Computed values

| Formula | Space group | Case | Functional | Remark | Result | experimental value |
|---|---|---|---|---|---|---|
| monoclinic HfSnS2Se2 | #10 | under biaxial strain of +1.5% in the (100) plane | PBE+D3(BJ) | - | atomic volume 24.0 Å^3/atom | - |
| hexagonal Ta2NbP3 | #189 | - | SevenNet-l3i5 (machine-learned potential) | - | bulk elastic modulus 199 GPa | - |
| rock-salt rubidium chloride | #225 | - | DFT-PBEsol | - | atomic volume 34.9 Å^3/atom | volume = 35.63 Å³/atom (diffraction) |
| tetragonal Y2S2Te | #109 | - | HSE06@PBE | - | theoretical smallest direct gap 2.809 eV | - |
| orthorhombic TiGeO4 | #65 | - | DFT-PBE | - | lowest zone-center optical phonon frequency (negative if imaginary) 66.50 cm^-1 | - |
| tetragonal Sr2ZrSnO6 | #87 | - | MACE-MPA-0+D3(BJ) (machine-learned potential) | - | atomic volume 13.8 Å^3/atom | - |
| AlTaO4 | P-4m2 | on the lattice of ScTaO4 | DFT (LDA) | - | average nearest-neighbour interatomic distance 1.923 Å; ⟨d⟩ from the Al site to its 4 NNs 1.930 Å | - |
| Co2GeSi | P21 | -2.4% biaxial strain in the (100) plane | DFT-PBEsol | - | E(ε) − E(0) 15.65 meV per atom; half-trace of the in-plane stress tensor (compression negative) -9.517 GPa | - |
| monoclinic KBSe2 | #8 | pressure: 5 GPa | DFT-PBEsol | - | calculated density 4.132 g/cm³; average nearest-neighbour interatomic distance 2.168 Å; ⟨d⟩ from the K site to its 7 NNs 3.136 Å | - |
| trigonal ordered In0.75Ga0.25As | #156 | - | DFT-r2SCAN | - | formation energy per atom -0.37 eV/atom | - |
| TaNbC | P3m1 | -1.5% biaxial strain in the (11-20) plane | DFT-PBE | doubtful | mean carrier speed at the Fermi energy 3.183 10⁵ m/s | - |
| double perovskite Ba2LuNbO6 | - | - | MACE-MPA-0 (machine-learned potential) | - | longitudinal wave velocity of the polycrystalline aggregate 5.990 km s⁻¹; transverse elastic wave velocity in the polycrystal 3.402 km s⁻¹; Debye characteristic temperature from elastic data 455.5 K | - |
| cubic HfRu | #221 | lattice parameters set to HfCo values | DFT-PBEsol | - | bulk elastic modulus 314 GPa | - |
| tetragonal TiTaO4 | #119 | - | DFT-PBEsol | - | near-Fermi-level density of states (DOS, window half-width ≈ 0.2 eV) 0.687 states/eV per atom; spin polarization near E_F 88.14 %; maximum local spin moment 0.639 μB | - |
| hexagonal ordered Ge0.5Si0.5O2 | #173 | under biaxial strain of -2% in the (0001) plane | HSE06@PBE | - | theoretical smallest direct gap 6.251 eV | - |
| cubic Rb2ScAgBr6 | #225 | under biaxial strain of +4.5% in the (111) plane | DFT-PBE | - | atomic volume 35.2 Å^3/atom | - |